First-principles data

We ran LDA on KO3Br (space group R3m) and found that its calculated Eg is 3.46 eV.

When YScAuGa (space group F-43m) is calculated with r²SCAN, the calculated Eg is 0.00 eV.

We ran rVV10 on BaZrO₃ (space group P4mm) (using the PbZrO₃ cell parameters) and found that its calculated Eg is 3.18 eV. Experimentally, unstrained BaZrO3 (Pm-3m) has a band gap of 4.97 eV (powder, 295 K, diffuse reflectance).

When monoclinic GeP (space group C2/m) is calculated with HSE06, the calculated Eg is 0.97 eV. Measurements on it find a band gap of 0.9 eV.

We ran PBE0 on NaNCO (space group R3m) (ε = +2.4% along [0001], all other strain components zero) and found that its calculated Eg is 6.56 eV.

When a sheet of NbS₂ is calculated with HSE06, the calculated Eg is 0.00 eV.

When CaPbO₂ (space group Pmma) is calculated with HSE06@PBE, the calculated Eg is 1.95 eV.

We ran WC on Heusler LiAg₂In (-1% uniaxial strain parallel to [111]) and found that its calculated Eg is 0.00 eV.

We ran HSE06@PBE on NaZnP (space group P4/nmm) (ε = +3% along [001], all other strain components zero) and found that its calculated Eg is 1.76 eV.

We ran PBEsol on Ba₂ZrTiO₆ (space group P4/mmm) (-2% uniaxial strain parallel to [110]) and found that its calculated Eg is 1.77 eV. Measurements on unstrained Ba2ZrTiO6 (alloy, Pm-3m) find a band gap of 3.3 eV (diffuse reflectance).

We ran PBE0@PBE on rutile SnO₂ (space group P4₂/mnm) (ε = +3% along [001], all other strain components zero) and found that its calculated Eg is 3.03 eV. When unstrained SnO2 (P42/mnm) is measured, the band gap is 3.6 eV (bulk).

We ran rSCAN on CsGeCl₃ (space group R3m) and found that its calculated Eg is 1.31 eV.

When SiCO₄ (space group P2₁) (+2.4% isotropic strain within the (010) plane) is calculated with PBE0@PBE, the calculated Eg is 9.20 eV.

We ran PBE+D2 on Ge₄S₇Se (space group P3m1) and found that its calculated Eg is 0.00 eV.

When spinel CuCr₂Se₄ (+0.8% uniaxial strain parallel to [001]) is calculated with PBEsol, the calculated Eg is 0.00 eV. As measured, unstrained CuCr2Se4 (spinel, Fd-3m) has a band gap of 0 eV (metallic, no gap).

We ran r²SCAN on RuCoNiGe6 (space group P3m1) (+5.4% shear strain between [1-100] and [0001]) and found that its calculated Eg is 0.00 eV.

When CdSbS₂Br (space group C2/m) (ε = +3% along [100], all other strain components zero) is calculated with LDA, the calculated Eg is 1.32 eV.

We ran HSE06 on AlN (space group P6₃/mmc) and found that its calculated Eg is 2.88 eV. Experimentally, AlN (adamantine, P63mc) has a band gap of 6.2 eV (300 K).

We ran PBE on GeBiSbTe₄ (space group C2/m) (-1% isotropic strain within the (001) plane) and found that its calculated Eg is 0.00 eV. In the lab, unstrained GeBiSbTe4 (trigonal, R-3m) shows a band gap of 0.2 eV.

When BiTeCl (space group P6₃mc) (+4.5% isotropic strain within the (0001) plane) is calculated with r2SCAN+D3(BJ), the calculated Eg is 1.13 eV. Experiment gives BiTeCl (P63mc) a band gap of 0.77 eV (an absorption edge that doping may raise slightly, at 5 K, by infrared transmission, on thin flakes).

When CoIr2Si6 (space group P-3m1) (+1% uniaxial strain along [1-100]) is calculated with PBE, the calculated Eg is 0.00 eV.

We ran PBEsol on PtCu₄Al₂ (space group R3m) (+1.6% uniaxial strain parallel to [0001]) and found that its calculated Eg is 0.00 eV.

We ran PBEsol on SnSi (space group F-43m) and found that its calculated Eg is 0.46 eV.

We ran PBEsol on TiMnGa₂ (space group Cmmm) (+1.5% isotropic strain within the (001) plane) and found that its calculated Eg is 0.00 eV.